pyrite-type GeN$_{2}$ (space group Pa$\bar{3}$, cubic) (uniaxial strain ∥ [111]: -2%) was studied in GW (G0W0 from r²SCAN), where its calculated band gap equals 4.20 eV.
Within PET-OMat-S (machine-learned potential), SnNi$_{2}$Pd (space group P4/mmm, tetragonal) is found to have an elastic constant C44 of 85.53 GPa, a Poisson's ratio (Hill average) of 0.323, a longitudinal speed of sound in a polycrystal of 4.915 km/s, a transverse speed of sound in a polycrystal of 2.511 km/s and an elastic Debye temperature of 346.2 K.
Within SevenNet-0 (machine-learned potential), Na$_{2}$CsP (space group R3m, rhombohedral) is found to have a volume of 36.2 Å³/atom.
Within GFN1-xTB (tight binding), Mo2SSe3 (space group P3m1) (-1.5% biaxial strain in the (0001) plane) (remark: doubtful: it relaxed to a cell whose proportions differ from the given one's by over 8%) is found to have a calculated smallest direct gap of 1.076 eV.
Within MS2, Mn2Ge (space group P63/mmc) (+2.25% biaxial strain in the (0001) plane, other dimensions held) is found to have a density of states within about 0.2 eV of the Fermi level of 0.538 states/eV per atom, a spin polarisation near the Fermi level of -24.49 % and a largest spin moment on one atom of 2.886 μB.
ScZr2As (space group Cmcm) was studied in r²SCAN, where its elastic Debye temperature equals 359.4 K.
Within GGA-PBEsol, Cu$_{2}$MgSiS$_{2}$TeSe (space group P1, triclinic) is found to have an energy relative to the Cm order with 67% unlike pairs of 14.45 meV/atom.
Within r²SCAN, MnCu$_{2}$GeS$_{4}$ (space group I$\bar{4}$2m, tetragonal) (under biaxial strain of +2% in the (001) plane) is found to have a largest spin moment on one atom of 4.348 μB, a median energy of the optical transitions of 4.881 eV, an energy relative to the unstrained cell of 4.057 meV/atom and a mean in-plane stress, positive in tension of 1.771 GPa. When unstrained MnCu2GeS4 (Pmn21) is measured, the ordered moment is 4.3 μB (for Mn, neutron diffraction).
Within GGA-PBEsol, matlockite-type BaFCl (space group P4/nmm) is found to have a volume of 22.8 Å³/atom. Measurements on BaFCl (P4/nmm) find a volume of 23.25 Å³/atom (diffraction).
CSe$_{2}$ (space group Pbcn, orthorhombic) was studied in MGGAC (remark: doubtful), where its hole mass (harmonic mean over directions) equals 1.065 m_e.
Within HLE17, ZnMg$_{5}$Se$_{3}$Te$_{3}$ (space group P3m1, trigonal) (under biaxial strain of -1.5% in the (11$\bar{2}$0) plane) is found to have an electron effective mass of 0.23 m_e.
Within GGA-PBEsol, a two-dimensional crystal of Sb$_{2}$S$_{3}$ (same cell size and shape as Sb$_{2}$Se$_{3}$) (remark: doubtful: it relaxed to a cell whose proportions differ from the given one's by over 8%) is found to have an electron affinity of 4.68 eV.